Computed values

According to PBEsol+SOC, β-ErH2 (Fm-3m) (+2% biaxial strain in the (110) plane) has a DOS within ~0.2 eV of EF of 2.234 states/eV per atom, a maximum site-projected spin moment of 2.376 Bohr magnetons and a max. abs. orbital moment on a single atom of 3.061 Bohr magnetons. When unstrained ErH2 (Fm-3m) is measured, the ordered moment is 2.75 μB (powder, for Er, 166Er Mössbauer hyperfine field).
At the DFT (LDA) level, tetragonal Si3CGe2 (I-4m2, No. 119) (-1.2% strain applied along the [110] axis) shows a DOS within ~0.2 eV of EF of 0.070 states/eV per atom, a strain energy per atom of 1.093 meV/atom and a tension-positive uniaxial stress of -1.696 GPa.
At the DFT (r2SCAN) level, GaAl2N2P (P3m1) (-0.75% uniaxial strain along [11-20]) shows a DOS within ~0.2 eV of EF of 0.061 states/eV per atom, a (ρλ)_avg over directions of 90.03 10⁻¹⁶ Ω m², a strain energy per atom of 0.471 meV/atom and a tension-positive uniaxial stress of -1.361 GPa.
According to r2SCAN+rVV10+SOC, In2Al2N3As (Pmm2) has a DOS within ~0.2 eV of EF of 0.102 states/eV per atom.
According to MS-B86bl, trigonal TiCuAl4 (P3m1, No. 156) has a DOS within ~0.2 eV of EF of 0.578 states/eV per atom.
According to DFT (LDA), tetragonal AuSn2 (I4/mcm, No. 140) has a DOS within ~0.2 eV of EF of 0.401 states/eV per atom.
According to r2SCAN+rVV10, SrCaRh4Sn4 (Cmmm) (+3% uniaxial strain along [001], other dimensions held) has a DOS within ~0.2 eV of EF of 0.434 states/eV per atom.
According to HISS, tetragonal CaAu2Si2 (I4/mmm, No. 139) (in the CaAu2Ge2 lattice) has a DOS within ~0.2 eV of EF of 0.246 states/eV per atom.
At the DFT (PBEsol) level, orthorhombic SrCaPt2Ga (Imm2, No. 44) shows a DOS within ~0.2 eV of EF of 0.403 states/eV per atom.
At the DFT (r2SCAN) level, orthorhombic Mo3Co (Cmmm, No. 65) shows a DOS within ~0.2 eV of EF of 0.685 states/eV per atom, a Fermi velocity averaged over the Fermi surface of 4.474 10⁵ m/s, an isotropically averaged Drude plasma energy of 6.155 eV and a (ρλ)_avg over directions of 8.396 10⁻¹⁶ Ω m².
According to DFT (PBEsol), AuGaO2 (R-3m) (at 5 GPa) has a DOS within ~0.2 eV of EF of 0.068 states/eV per atom.
At the SCAN level, tetragonal MgYCu2 (P4/mmm, No. 123) shows a DOS within ~0.2 eV of EF of 0.508 states/eV per atom and a Fermi velocity averaged over the Fermi surface of 6.237 10⁵ m/s.